{"compound": "In3GaN4", "space_group": "P3m1", "system": "neutral Ga vacancy, 32-atom cell", "method": "r2SCAN meta-GGA", "cell spin magnetic moment [μ_B]": 3, "maximum site-projected spin moment [μ_B]": 0.580}
{"compound": "B20 CoGe", "space_group": "P213", "system": "(001) surface, 7.0 Å film", "method": "optB86b-vdW", "work function φ [eV]": 4.7}
{"compound": "rhombohedral Li4TaBiNb2O12", "space_group": "R3, rhombohedral", "method": "DFT (PBE)", "remark": "doubtful: it includes the strain energy of another functional's geometry", "ΔE_mix vs. R3 Li2TaNbO6 and R3 Li2BiNbO6 [meV per atom]": 3.161}
{"compound": "HfZr2Se6", "space_group": "R-3", "system": "sheet, 2 layers", "method": "PBE+D3(BJ)", "cleavage energy [J/m²]": 0.5}
{"compound": "HfNbCN", "space_group": "P-6m2", "system": "(11-20) surface, 3.7 Å film", "method": "DFT (PBEsol)", "surface formation energy [J/m²]": 1.9}
{"compound": "Sc2GeSiO7", "space_group": "Cm", "method": "DFT (PBEsol)", "mass density [g/cc]": 3.824, "average nearest-neighbor distance [Å]": 1.753, "length of lattice vector a [Å]": 6.478, "cell parameter along the b axis [Å]": 8.613, "c lattice constant [Å]": 4.823, "lattice angle β of the conventional cell [deg]": 102.4}
{"compound": "orthorhombic WGeSi(010) surface", "space_group": "Cmmm, orthorhombic", "system": "12.0-Å-thick slab", "method": "revPBE", "computed band gap [eV]": 0.0}
{"compound": "InAlAsSb", "space_group": "Pmm2", "method": "LAK", "computed widest DOS gap near the Fermi level EF [eV]": 0.674, "computed energy separation between the highest filled and lowest empty states [eV]": 0.674}
{"compound": "rhombohedral GeSb2Se2Te2(10-11) surface", "space_group": "R-3m, rhombohedral", "system": "11.0-Å-thick slab", "method": "PET-OMAD-S (machine-learned potential)", "surface formation energy [J/m²]": 0.3}
{"compound": "Pb2SeS", "system": "sheet", "method": "DFT (PBE)", "effective mass of electrons [m_0]": 0.15}
{"compound": "tetragonal Ni3Fe(100) surface", "space_group": "I4/mmm, tetragonal", "system": "5.3-Å-thick slab", "method": "DFT (PBE)", "surface formation energy [J/m²]": 2.3}
{"compound": "PdNi5Al6", "space_group": "C2/m", "system": "(001) surface, 6.1 Å film", "method": "BLYP", "density of states N(E) averaged over approximately EF ± 0.2 eV [states/eV per atom]": 0.560}
{"compound": "GeBi2Te4", "space_group": "R-3m", "system": "sheet, 1 layer", "method": "HSE06 hybrid DFT", "electron affinity (EA) [eV]": 4.1}
{"compound": "anti-K2NiF4-type Sr4Sb2O(100) surface", "system": "9.9-Å-thick slab", "method": "HSE06@PBE", "computed minimum direct energy gap [eV]": 0.891}
{"compound": "2H-silicon carbide", "system": "neutral Va_Si defect, Si-rich limit, 36-atom supercell", "method": "DFT (PBE)", "energy of formation [eV]": 7.5}
{"compound": "orthorhombic HfTaNbC3(010) surface", "space_group": "Imm2, orthorhombic", "system": "9.0-Å-thick slab", "method": "rev-vdW-DF2", "computed band gap [eV]": 0.0}
{"compound": "NaCl-type strontium sulfide(001) surface", "system": "12.0-Å-thick slab", "method": "PBE+D3(BJ)", "ionization potential [eV]": 4.5}
{"compound": "rhombohedral CaGa2Sb2(11-20) surface", "space_group": "R-3m, rhombohedral", "system": "4.4-Å-thick slab", "method": "PET-MAD-S 1.6 (machine-learned potential)", "surface formation energy [J/m²]": 0.6}
{"compound": "rhombohedral CsTlPb2F6", "space_group": "R3, rhombohedral", "system": "neutral Va_Pb defect (site 1 of 2), 30-atom simulation cell, with respect to the elemental phases", "method": "r2SCAN meta-GGA", "remark": "doubtful: it includes the strain energy of another functional's geometry", "energy of formation [eV]": 4.5}
{"compound": "monoclinic Ti2TaNbSi8", "space_group": "Pm, monoclinic", "method": "DFT (PBEsol)", "atomic volume [Å^3/atom]": 14}
{"compound": "tetragonal barium tetrafluorostannate", "space_group": "P4/nmm, tetragonal", "system": "neutral Va_F defect (next to 4 Ba), 24-atom simulation cell, with respect to the elemental phases", "method": "r2SCAN+D3(BJ)", "energy of formation [eV]": 6.6}
{"compound": "rhombohedral ScSbSe2Te", "space_group": "R3m, rhombohedral", "system": "nanosheet, 3-layer", "method": "DFT-LDA", "cleavage energy [J/m²]": 0.4}
{"compound": "trigonal Pb2MgSeTe2", "space_group": "P3m1, trigonal", "system": "In_Pb defect (next to 6 Te), 1 of 8 replaced", "method": "DFT (PBEsol)", "remark": "doubtful: the moment doesn't fit the electron count, so bands are partly filled on this k-mesh", "cell spin magnetic moment [μ_B]": 0.819, "maximum site-projected spin moment [μ_B]": 0.149}
{"compound": "hexagonal Mn3Ir", "space_group": "P63/mmc, hexagonal", "method": "DFT (PBEsol)", "density of states N(E) averaged over approximately EF ± 0.2 eV [states/eV per atom]": 1.054}
{"compound": "monoclinic VSnSe4", "space_group": "P2/m, monoclinic", "system": "nanosheet, 1 layer thick", "method": "PBE+D3(BJ)", "density of states N(E) averaged over approximately EF ± 0.2 eV [states/eV per atom]": 0.498, "spin polarisation in the vicinity of the Fermi level [%]": 60.66, "maximum site-projected spin moment [μ_B]": 0.976}
{"compound": "HfZrSe4", "space_group": "C2/m", "system": "sheet, 1 layer", "method": "r2SCAN+rVV10", "directionally averaged hole effective mass (harmonic mean) [m_0]": 0.196}
{"compound": "trigonal CdZrCSe(11-20) surface", "space_group": "P3m1, trigonal", "system": "8.0-Å-thick slab", "method": "DFT (PBE)", "electron affinity (EA) [eV]": 3.7}
{"compound": "trigonal potassium hexafluorotitanate", "space_group": "P-3m1, trigonal", "method": "SevenNet-0 (machine-learned potential)", "heat of formation [eV atom⁻¹]": -3.2}
{"compound": "orthorhombic Al2Ga2Sb3Bi", "space_group": "Pmm2, orthorhombic", "method": "PET-MAD-S 1.6 (machine-learned potential)", "heat of formation [eV atom⁻¹]": -0.2}
{"compound": "In2Al2P3As", "space_group": "Cmm2", "method": "GFN1-xTB (tight binding)", "atomic volume [Å^3/atom]": 24}
{"compound": "wurtzite GaSb", "space_group": "P63mc", "system": "(10-10) surface, 15.2 Å film", "method": "r2SCAN meta-GGA", "surface formation energy [J/m²]": 0.5}
{"compound": "monoclinic KO3Cl", "space_group": "P21/m, monoclinic", "method": "DFT-LDA", "heat of formation [eV atom⁻¹]": -1.0, "measured": "formation enthalpy = -397.7 kJ/mol (298.15 K, National Bureau of Standards evaluation of thermochemical measurements)"}